Crystal	Symmetry	System	Functional	Remark	CBM effective mass [m_0]	observed
Al2 Bi1 La1 O6	P4/mmm, #123	-	RPBE	-	0.42	-
La1 Lu1 O3	C2/m, #12	uniaxially strained by +2% along [100], zero transverse strain	PBEsol	-	1.21	-
O6 Pb2 Ti1 Zr1	Pmm2, #25	-	LDA	doubtful	0.86	-
As2 Ca1 O6	P$\bar{3}$1m, #162	-	PBE	-	0.46	-
Cd5 S4 Se1	Cm, #8	-	PBEsol	-	0.10	-
cubic SrTiO3	Pm-3m	+2.4% uniaxial strain along [110]	PBE	-	0.59	SrTiO3 (Pm-3m): electron mass 1.8 mₑ (roughly, a density-of-states mass, at light doping, below 9 K, from the electronic specific heat, on Nb-doped single crystals)
Bi2 S3	-	nanosheet, uniaxial strain of +6% parallel to the shortest primitive vector, no Poisson relaxation	PBE	-	0.15	-
K5 Na1 Se3	P$\bar{6}$2m, #189	using the Rb$_5$NaSe$_3$ cell parameters	r²SCAN	-	0.31	-
Cd1 Mg3 S4	P$\bar{4}$3m, #215	-3% equibiaxial strain in (111)	GLLB-SC	-	0.28	-
Ga4 I7	R$\bar{3}$m, #166	using the Ga$_4$Br$_7$ cell parameters	r²SCAN	-	0.26	-
N2 Na1 Ta1	R$\bar{3}$m, #166	-	PBEsol	-	0.34	-
chalcopyrite MgSiN$_2$	-	uniaxially strained by -1% along [001]	SCAN	doubtful: the differences between the cells may be largely numerical noise or rounding	0.42	-
Al1 As3 Ba3	Cmce, #64	+1.5% equibiaxial strain in (001)	PBEsol	-	0.63	-
Ge1 Si11	Cm, #8	-	GFN1-xTB (tight binding)	doubtful	0.33	-
Al3 As2 Sb1	P3m1, #156	biaxially strained by +1.5% in the (10$\bar{1}$0) plane, cell otherwise fixed	r²SCAN+rVV10	doubtful	0.34	-
O8 Ti3 Zr1	P2, #3	-	PBEsol+U	doubtful	3.64	-
B1 N2 Sc1	Cm, #8	-	PBE	-	1.04	-
Al2 As1 P1	P3m1, #156	uniaxially strained by +3% along [0001], zero transverse strain	LDA	-	0.32	-
Ba2 Nb1 O6 Y1	Fm$\bar{3}$m, #225	uniaxially strained by -4.5% along [111]	PBE	-	0.57	-
Ag1 O3 Ta1	R$\bar{3}$c, #167	-	revTPSS	-	0.45	-
Cl1 Sc1 Te1	-	nanosheet	r²SCAN	-	0.88	-
Br1 Mg1 N1 Zn1	R3m, #160	pressurized to 0.5 GPa	PBE+D3(BJ)	-	0.16	-
La4O4SSe	P2/m	+3.6% biaxial strain in the (001) plane	PBE	-	1.07	-
Lu1 O8 Ta2 Y1	P2, #3	-	revPBE	-	2.18	-